crystal & symmetry & case & observed & theory & remark & result \\
\hline
RbAlO2 (rubidium aluminate) & Fd-3m & +0.8% (001) biaxial strain & - & RPBE & - & energy relative to the unstrained structure 0.579 meV per atom; mean in-plane stress (negative in compression) 0.663 GPa \\
LaYAl2O6 & R32 & -2.4% uniaxial strain along [0001], other dimensions held & - & MACE-MPA-0+D3(BJ) (machine-learned potential) & - & energy relative to the unstrained structure 7.705 meV per atom; axial stress under uniaxial loading (tensile positive) -9.984 GPa \\
WC-type molybdenum mononitride & P-6m2 & - & - & PBEsol & - & lowest zone-center optical phonon frequency (negative if imaginary) 507.2 1/cm \\
W3MoSe8 & Imm2 & +1% (001) biaxial strain, out-of-plane dimension fixed & - & r2SCAN+rVV10 & - & calculated minimum direct band gap 1.339 eV \\
K2TaNbO6 & R3m & +2.25% biaxial strain in the (0001) plane, other dimensions held & unstrained KTa0.5Nb0.5O3 (alloy): band gap 3.6 eV & PBE & - & calculated VBM–CBM gap 2.57 eV \\
BiSb (bismuth antimonide) & R3m & +1.5% [0001] uniaxial strain & - & LDA & - & lowest zone-center optical phonon frequency (negative if imaginary) 89.26 1/cm \\
Ti2Mo2Ge3Si5 & Amm2 & - & - & AM05 & - & electronic density of states near the Fermi level (within about 0.4 eV) 0.449 states/eV per atom \\
B2 ZnTi & Pm-3m & - & a = 3.146 Å (B2 (CsCl type)) & PBEsol & - & density 6.314 g/cc; nearest-neighbor distance averaged over all atoms 2.684 angstrom; a 3.100 angstrom; average distance from the Ti site to its 8 nearest neighbors 2.684 angstrom \\
WMoO4 & - & nanosheet & - & r2SCAN+rVV10 & - & IP 6.83 eV \\
Y2GaAlN4 & Pmm2 & - & - & PBE & - & calculated minimum direct band gap 1.272 eV \\
HgZnSSe & R3m & +1% (0001) biaxial strain & - & PBEsol & - & V/N 24.1 A^3/atom \\
InScN2 & P3m1 & - & - & MACE-MPA-0 (machine-learned potential) & without LO-TO splitting & highest optical phonon frequency at Γ 554 1/cm \\
SnGeSi6 & P-42m & - & - & SevenNet-0 (machine-learned potential) & without LO-TO splitting & highest optical phonon frequency at Γ 400 1/cm \\
WMoS2Se2 & - & sheet, +0.8% biaxial strain in its plane & - & PBE & - & nearest-neighbor distance averaged over all atoms 2.459 angstrom; thickness t measured between outermost atomic centres 3.434 angstrom; shortest bond length from Se to its first coordination sphere 2.543 angstrom; longest Se–X distance (X = first-shell neighbor) 2.567 angstrom \\
PbZnSSe & R3m & lattice fixed to that of PbCdSSe & - & BLYP & - & lowest zone-center optical phonon frequency (negative if imaginary) 31.23 1/cm \\
Hf2TiSe6 & - & nanosheet, in-plane uniaxial ε = +1%, ⊥ shortest lattice translation & - & LDA & doubtful & electronic density of states near the Fermi level (within about 0.2 eV) 0.126 states/eV per atom \\
Ti3Bi & P6_3/mmc & +1% (0001) biaxial strain & - & PBE & - & electronic density of states near the Fermi level (within about 0.2 eV) 1.606 states/eV per atom; energy relative to the unstrained structure 1.872 meV per atom; mean in-plane stress (negative in compression) 1.636 GPa \\
Ag (silver) & Fm-3m & - & bulk modulus 101 GPa & LDA & - & bulk modulus B 136 GPa \\
CdS (cadmium sulphide) & P6_3/mmc & - & CdS (F-43m): volume 24.81 Å³/atom (diffraction) & PBEsol & - & V/N 20.1 A^3/atom \\
FeCoNi & P3m1 & -2% uniaxial strain along [0001] & - & MEAM (force field) & - & energy relative to the unstrained structure 3.774 meV per atom; axial stress under uniaxial loading (tensile positive) -5.343 GPa \\
YAlN2 & R-3m & - & - & PBE & - & lowest zone-center optical phonon frequency (negative if imaginary) 156.2 1/cm; orientationally averaged electronic relative permittivity ε_r,∞ 8.060 \\
cubic Rb3Bi & - & +1.6% strain along the [110] axis, no transverse cell relaxation & - & PET-OMAD-S (machine-learned potential) & - & energy relative to the unstrained structure 0.613 meV per atom; axial stress under uniaxial loading (tensile positive) 0.275 GPa \\
TiSiC2 & P3m1 & - & - & LAK & - & hole conductivity effective mass (directional harmonic mean) 0.664 m_e \\
cubic Ba2BiTaO6 & Fm-3m & +3% uniaxial strain along [111], other dimensions held & - & PBE & - & hole conductivity effective mass (directional harmonic mean) 0.392 m_e; energy relative to the unstrained structure 7.147 meV per atom; axial stress under uniaxial loading (tensile positive) 4.228 GPa \\
Sc3YB2N6 & Cm & -2% (100) biaxial strain & - & PBEsol & - & V/N 14.1 A^3/atom \\
TiPd2Hg & Fm-3m & - & - & PBE & - & electronic density of states near the Fermi level (within about 0.2 eV) 0.857 states/eV per atom; mean Fermi speed 3.538 10⁵ m/s \\
InGa3Te2Se2 & P3m1 & -2.4% biaxial strain in the (0001) plane, other dimensions held & - & SevenNet-0+D3(BJ) (machine-learned potential) & - & lowest zone-center optical phonon frequency (negative if imaginary) 16.22 1/cm \\
InGa3Al2P6 & P3m1 & - & - & SevenNet-0 (machine-learned potential) & - & bulk modulus B 72 GPa \\
InGa2P2As & Imm2 & - & - & revPBE & - & hole conductivity effective mass (directional harmonic mean) 0.090 m_e \\
NaAlGe & P4/nmm & - & - & PBE & - & electronic density of states near the Fermi level (within about 0.2 eV) 0.143 states/eV per atom \\
Chevrel-type LuMo6S8 & - & - & - & PBEsol & doubtful & electronic density of states near the Fermi level (within about 0.4 eV) 0.270 states/eV per atom \\
TiSeTe & P-3m1 & +2% (0001) biaxial strain, out-of-plane dimension fixed & - & LDA & doubtful & electronic density of states near the Fermi level (within about 0.2 eV) 0.516 states/eV per atom \\